First-principles data

formula; symmetry; functional; energy of formation [eV/atom]; measured
UAs2; P4/nmm; optB88-vdW; -0.71; formation enthalpy -251 kJ/mol (298 K)
gamma-tungsten(VI) oxide; -; BEEF-vdW, with its ensemble's spread; -2.15; formation enthalpy -843.4 kJ/mol
Cu3SbSe3; Pnma; r2SCAN+D3; -0.16; formation enthalpy -164 kJ/mol (powder, 298 K, EMF)
pyrite-type osmium ditelluride; -; DFT (PBEsol); -0.10; -
Cs2CdGe3S8; P212121; vdW-DF-cx; -0.74; -
rock salt sodium chloride; -; PBE+D3; -1.98; formation enthalpy -2.13 eV/atom (298 K, thermochemical table)
CsYCdSe3; Cmcm; MS2; -1.47; -
lacunar spinel GaNb4S8; -; rVV10; -1.07; -
ThSi2-type uranium disilicide; -; rVV10; -0.32; formation enthalpy -131 kJ/mol (direct-reaction calorimetry)
B2 ScRu; Pm-3m; PET-MAD (a learned potential that was trained on r2SCAN), at its own relaxed structure and not DFT's; -0.57; formation enthalpy -89 kJ/mol (powder, direct synthesis calorimetry)
NaB15; Imma; RPBE; -0.05; -
Yb2CdS4; Fd-3m; PBE0; -1.67; -
HgCl; I4/mmm; PET-OMat (a learned potential that was trained on PBE), at its own relaxed structure and not DFT's; -0.54; formation enthalpy -265.22 kJ/mol for Hg2Cl2 (298 K)
IrSn2; Fm-3m; rVV10; -0.23; -
Zr2Ag; I4/mmm; SCAN; -0.14; -
tungsten hexachloride; R-3; r2SCAN0; -0.97; formation enthalpy -602.5 kJ/mol (298 K)